Calculated properties

## MnIr (P4/mmm, #123), uniaxially strained by -3% along [110]
DFT (LDA) results
remark: doubtful
net magnetization: 0.33 μ_B/atom

## Sn₃GeSi₂N₈ (Imm2, #44)
DFT-PBEsol results
harmonic average of the effective mass of holes over crystal directions: 0.830 m₀

## SnTaSi (P3₂12, #153)
DFT-PBE results
mean density of states in a window of roughly ±0.2 eV centred on E_F: 0.425 states/eV per atom

## NbHfSe₂Te₂, two-dimensional crystal
DFT-PBEsol results
remark: doubtful
work function Φ: 4.85 eV

## BaZrSi2 (Amm2)
MACE-MPA-0 (machine-learned potential) results
lowest Γ-point phonon frequency excluding acoustic modes (imaginary reported as negative): 87.81 cm⁻¹

## wurtzite cadmium(II) selenide
DFT-PBE results
G_VRH: 14.95 GPa
polycrystalline Young's modulus (Hill): 40.39 GPa
elastic modulus C11: 66.38 GPa
elastic modulus C12: 37.68 GPa
elastic modulus C13: 30.98 GPa
experiment: shear modulus = 15.29 GPa (polycrystal, 295 K, from pulse-echo speeds of sound), Young's modulus = 41 GPa (polycrystal, 298 K), C11 = 74.9 GPa (wurtzite, single crystal, 298 K, adiabatic), C12 = 45.2 GPa (single crystal, 298 K), C13 = 39.3 GPa (hexagonal, single crystal, constant electric field)

## Ta₂ZrC₃ (P3̄m1, #164), +3.6% biaxial strain in (0001), no Poisson relaxation
AM05 results
calculated E_gap: 0.00 eV

## SbGaPAs (Pmm2)
DFT-PBEsol results
density: 4.785 g cm⁻³
⟨d_NN⟩: 2.469 Å
unit-cell edge length a: 3.916 Å
cell length b: 4.084 Å
cell parameter along the c axis: 6.453 Å
average nearest-neighbor distance at the 4-coordinate Sb site: 2.736 Å